Simulation summary

rhombohedral ordered Mg0.25Zn0.75O in R-3m, (11-20) face, thickness t = 6.1 Å
functional: DFT (r2SCAN)
E_vac − E_CBM: 4.33 eV

orthorhombic ordered AlP0.6As0.4 in Imm2, (100) face, thickness t = 5.9 Å
functional: PBE+D3(BJ)
ionization potential: 5.30 eV

orthorhombic nickel germanide in Pnma, (010) face, thickness t = 6.9 Å
functional: PW91
N(E) within ~0.4 eV of E_F: 0.517 states/eV per atom

NbS2, neutral Nb vacancy in a sheet, 36-atom cell
functional: DFT (LDA)
E_vac − E_F: 5.70 eV

orthorhombic BaPbO3 (barium plumbate) in Imma
functional: DFT (LDA)
bulk modulus K: 119 GPa

tetragonal IrLaP in I4_1md, (110) face, thickness t = 7.3 Å
functional: DFT-PBE
calculated band gap: 0.00 eV
experimental value: bulk IrLaP (I41md): band gap = 0 eV (a metal, no gap)

TiSi2-type titanium digermanide, (001) face, thickness t = 6.6 Å
functional: DFT-PBE
N(E) within ~0.2 eV of E_F: 1.046 states/eV per atom

rhombohedral YKS2 in R-3m, As_S defect, 25% As doping
functional: SCAN
calculated width of the largest electronic gap close to E_F: 0.708 eV
calculated HOMO-LUMO energy gap ΔE_HL: 0.000 eV
experimental value: YKS2 (R-3m): band gap = 4.01 eV (doped, band edge in photoluminescence excitation)

orthorhombic NbTaHfC3 in Imm2, V_Nb (q = 0) defect, supercell of 30 atoms
functional: rev-vdW-DF2
N(E) within ~0.4 eV of E_F: 0.258 states/eV per atom

orthorhombic NiPtGe2 in Pmn2_1, (100) face, thickness t = 7.2 Å
functional: DFT-PBEsol
N(E) within ~0.4 eV of E_F: 0.511 states/eV per atom

tetragonal NiRuSi4 in P4/mmm, Mn_Ru defect, site fraction 1/4
functional: DFT (r2SCAN)
N(E) within ~0.4 eV of E_F: 0.344 states/eV per atom
DOS spin polarization near E_F: -9.93 %
net magnetic moment of the simulation cell (spin only): 1.815 μB
maximum site-projected spin moment: 1.895 μB

orthorhombic SnVNb2 in Ama2
functional: DFT-PBE
remark: doubtful
N(E) within ~0.4 eV of E_F: 1.133 states/eV per atom